crystal; symmetry; system; method; remark; result; lab value
B1 cadmium oxide; -; -0.8% uniaxial strain along [110]; PBEsol; without LO-TO splitting; highest zone-center phonon 259 cm-1; unstrained CdO (rocksalt, Fm-3m): highest zone-centre phonon = 262 cm⁻¹ (infrared measurements)
Ni; Fd-3m; -; MACE-MPA-0 (machine-learned potential); -; volume 11.5 Å³/atom; Ni (Fm-3m): volume = 10.94 Å³/atom (diffraction)
orthorhombic ordered Ge0.25Si0.75O2; Cmmm, orthorhombic; -; RPBE; -; lowest optical phonon at the zone centre (negative if imaginary) 180.3 cm⁻¹; -
CuAu-type copper indium diselenide; -; -1% biaxial strain in the (001) plane; rSCAN; -; "energy relative to the unstrained cell 1.186 meV/atom; mean in-plane stress, positive in tension -0.689 GPa"; -
trigonal ordered Si0.5Ge0.25Sn0.25; P3m1, trigonal; -1% biaxial strain in the (0001) plane; GFN1-xTB (tight binding); -; volume 24.7 Å³/atom; -
rock-salt tin selenide; Fm-3m, cubic; -; PBEsol; -; volume 26.3 Å³/atom; volume = 27.27 Å³/atom (diffraction)
monoclinic W2Nb2Se7Te; Pm, monoclinic; -1.5% biaxial strain in the (001) plane; r2SCAN+D3(BJ); -; volume 21.3 Å³/atom; -
NbAs; P63/mmc; -; PBE; -; volume 17.7 Å³/atom; NbAs (I41md): volume = 17.39 Å³/atom (diffraction)